{"compound": "Ba1 O6 Pb1 Zr2", "space_group": "I4mm", "method": "PBE0@PBE", "calculated band gap [eV]": 5.74}
{"compound": "Hf1 O6 Sn1 Zr1", "space_group": "P3m1", "method": "GW (G₀W₀@PBE)", "calculated band gap [eV]": 3.55}
{"compound": "gallium-I", "system": "under uniaxial strain of +2% in the [010] direction", "lab value": "unstrained Ga (Cmce): band gap = 0 eV (a metal, no gap)", "method": "DFT (PBEsol)", "calculated band gap [eV]": 0.00}
{"compound": "C2 Mo3 O4 Ti3", "space_group": "P-3m1", "method": "DFT (PBEsol)", "calculated band gap [eV]": 0.00}
{"compound": "aluminum nitride", "space_group": "Fm-3m", "system": "external pressure of 10 GPa", "lab value": "AlN (P63mc) at ambient pressure: band gap = 6.1 eV (direct)", "method": "LDA (VWN)", "calculated band gap [eV]": 4.72}
{"compound": "Fe1 Ni6 Pt1", "space_group": "Cmcm", "system": "biaxially strained by +1.5% in the (010) plane", "method": "WC", "calculated band gap [eV]": 0.00}
{"compound": "In2 S1 Se1", "system": "2D form", "method": "GLLB-SC", "calculated band gap [eV]": 2.70}
{"compound": "ZrNbMo2Si4", "space_group": "Pmmm", "system": "on the lattice of ZrNbTi2Si4", "method": "DFT (PBE)", "calculated band gap [eV]": 0.00}
{"compound": "Mo1 Se4 W1", "space_group": "P-3m1", "system": "biaxially strained by +1.5% in the (0001) plane", "lab value": "Mo0.5W0.5Se2 (monolayer, P63/mmc): optical gap = 1.65 eV (monolayer, 12 K, photoluminescence)", "method": "HSE06@PBE", "calculated band gap [eV]": 1.27}
{"compound": "Ge1 O4 Si1", "space_group": "P-4m2", "system": "at the lattice parameters of TiGeO4", "method": "DFT (LDA)", "calculated band gap [eV]": 1.50}
{"compound": "Al1 In1 N4 Y2", "space_group": "P2/m", "method": "GW (G₀W₀@PBE)", "calculated band gap [eV]": 2.24}
{"compound": "Mg4 Se1 Te3", "space_group": "Pm", "method": "DFT (PBEsol)", "calculated band gap [eV]": 2.00}
{"compound": "Ga4 P3 Sb1", "space_group": "P-43m", "method": "GW (G₀W₀@PBE)", "calculated band gap [eV]": 0.88}
{"compound": "As1 Sb1 Se1 Te2", "space_group": "P21/m", "method": "r2SCAN0", "calculated band gap [eV]": 0.00}
{"compound": "kalsilite (KAlSiO4)", "space_group": "P63", "system": "biaxially strained by +1% in the (0001) plane", "method": "HSE06@PBE", "calculated band gap [eV]": 6.24}
{"compound": "indium monosulfide", "space_group": "R3m", "lab value": "InS (Pnnm): band gap = 1.9 eV (single crystal, 300 K, optical measurements)", "method": "PBE+D3(BJ)", "calculated band gap [eV]": 0.75}